First-principles data

CdMgZn2S3Se (Cm) was studied in DFT (r2SCAN), where its density equals 4.090 g/cm³, its mean distance to the nearest neighbour equals 2.403 Å, its lattice constant a equals 7.922 Å, its lattice constant b equals 7.962 Å, its lattice constant c equals 5.698 Å and its β of the conventional cell equals 90.05 °.
Within DFT (PBE), Sn substituting for Al in Mo2CuNiAl8 (P4/mmm) (1 in 16) is found to have a density of states within about 0.4 eV of the Fermi level of 0.200 states/eV per atom.
Lead replacing arsenic in sperrylite (PtAs2) (1 in 16) was studied in DFT (r2SCAN), where its lattice constant a equals 6.060 Å, its mean distance from the doped site to its 4 nearest neighbours equals 2.644 Å and its change in volume per atom equals 2.603 %.
Cs2KTeH (P4/mmm) was studied in PBE0, where its calculated band gap equals 3.1 eV.
When ZnS (zincblende, F-43m) is measured, the electron affinity is 3.9 eV. a 6H-ZnS(10-10) slab (P6_3mc) (7.8 Å film) was studied in DFT (PBE), where its electron affinity equals 4.2 eV.
Within DFT (PBE), Na2LiS3 (Amm2) is found to have a hole mass (harmonic mean over directions) of 0.914 m_e.
Within DFT (PBE), Hg4Zn6Te5SSe4 (Pm) is found to have a density of 6.259 g/cm³, a mean distance to the nearest neighbour of 2.575 Å, a lattice constant a of 7.480 Å, a lattice constant b of 4.330 Å, a lattice constant c of 18.04 Å and a β of the conventional cell of 98.01 °.
a half-Heusler YAuSn(110) slab (F-43m) (4.7 Å film) was studied in HSE06@PBE, where its electron affinity equals 3.2 eV.
Within PET-OMat-S (machine-learned potential), TaSiC2 (P6_3mc) is found to have an energy of formation of 0.1 eV/atom.
Within DFT (r2SCAN), an InAlAsBi(11-20) slab (R3m) (20.1 Å film) is found to have an ionization energy of 4.7 eV.
Within DFT (PBE), Ge substituting for Sn in Cu2FeSnS4 (Fmm2) (1 in 4) is found to have a lattice constant a of 7.677 Å, a lattice constant b of 7.680 Å, a lattice constant c of 10.71 Å, a mean distance from the doped site to its 4 nearest neighbours of 2.336 Å and a change in volume per atom of -1.644 %.
Within DFT (PBE), a neutral boron monovacancy (site 1 of 3) in MoB2 (P6_3/mmc) (48-atom cell, Mo-rich) (remark: doubtful) is found to have a defect formation energy of 2.0 eV.
Within LAK, a cobalt substitutional in face-centered cubic Ru (1 in 27) is found to have a density of states within about 0.4 eV of the Fermi level of 1.102 states/eV per atom.
an AlBAsSb(11-20) slab (R3m) (3.9 Å film) was studied in WC, where its calculated smallest direct gap equals 1.191 eV.
Within DFT-LDA, GaAlAsSb (Cm) is found to have a hole mass (harmonic mean over directions) of 0.080 m_e.
Within BLYP, a neutral silicon monovacancy (next to 1 Ge, 1 Si and 4 Ti) in HfTiSi3Ge (Cm) (24-atom cell, from the pure elements) (remark: doubtful: it includes the strain energy of another functional's geometry) is found to have a defect formation energy of -0.4 eV.
The (11-20) surface of AgGaO2 (P3m1) (6.2 Å film) was studied in DFT (PBE) (remark: doubtful: it includes the strain energy of another functional's geometry), where its surface energy equals 0.1 J/m2.
a TaNbC2(11-20) slab (R-3m) (6.2 Å film) was studied in DFT-LDA, where its surface energy equals 3.7 J/m2.
A freestanding sheet of W2S3Se (Cm) (1 layer) was studied in PBE+D3(BJ), where its hole mass (harmonic mean over directions) equals 0.438 m_e.
CaMgHf2P4 (P4/mmm) was studied in DFT (r2SCAN) (remark: doubtful), where its density of states within about 0.4 eV of the Fermi level equals 0.234 states/eV per atom.
Experiment gives Ga2O3 (R-3c) a = 4.98, c = 13.49 Å (corundum type). corundum-type Ga2O3 was studied in DFT (PBEsol), where its lattice constant a equals 5.005 Å and its lattice constant c equals 13.46 Å.
Within hybrid DFT (HSE06), GeSi3 (P2_1/m) is found to have a calculated band gap of 0.9 eV.
Experimentally, undoped BN (phase not stated) has a band gap of 5.9 eV (298 K). Within DFT (PBE), a neutral Li interstitial in w-BN (P63mc) (under +1.5% of biaxial strain in the (0001) plane, 48-atom cell) is found to have a calculated widest gap near the Fermi level of 5.090 eV and a calculated gap between filled and empty levels of 0.000 eV.
YCuAsP (P4/nmm) was studied in PET-OMAD-S (machine-learned potential) (remark: without LO-TO splitting), where its top optical phonon equals 294 cm-1.
As measured, TiO2 (phase not stated) has a band gap of 3.0 eV (bulk). Within DFT (PBE), pyrite TiO2 is found to have a calculated band gap of 1.4 eV.
Within DFT (PBEsol), a neutral In vacancy (site 1 of 6) in In6AsSb5 (P3m1) (36-atom cell) (remark: doubtful: the moment doesn't fit the electron count, so bands are partly filled on this k-mesh) is found to have a net spin moment of the cell of 0.745 μB and a largest spin moment on one atom of 0.052 μB.
Within DFT (PBE), Ge substituting for Si (next to 2 Mo, 5 Si and 3 W) in W2MoSi6 (Immm) (8.33% Ge) is found to have a density of states within about 0.4 eV of the Fermi level of 0.145 states/eV per atom.
As measured, CsAgF3 (I4/mcm) has a volume of 17.94 Å³/atom (diffraction). CsAgF3 (I4/mcm) was studied in PET-MAD-S 1.6 (machine-learned potential) (remark: doubtful), where its volume equals 17 Å³/atom.
an AgInBi(100) slab (Imm2) (4.8 Å film) was studied in DFT (PBEsol), where its surface energy equals 0.5 J/m2.
Within HSE06@PBE, a CdHg2Zn3Se6(010) slab (Cm) (12.7 Å film) is found to have a calculated smallest direct gap of 1.635 eV.
Within DFT (PBEsol), chlorine replacing oxygen in ThO2 (I4/mmm) (under -2% of biaxial strain in the (001) plane, 1 in 16) is found to have a lattice constant a of 3.854 Å, a lattice constant c of 5.764 Å, a mean distance from the doped site to its 4 nearest neighbours of 2.559 Å and a change in volume per atom of 2.385 %.
Within DFT (PBEsol), a neutral Nb vacancy in Hf3Nb2C5 (C2/m) (30-atom cell, from the pure elements) (remark: doubtful: it relaxed to a cell whose proportions differ from the given one's by over 8%) is found to have a defect formation energy of 7.6 eV.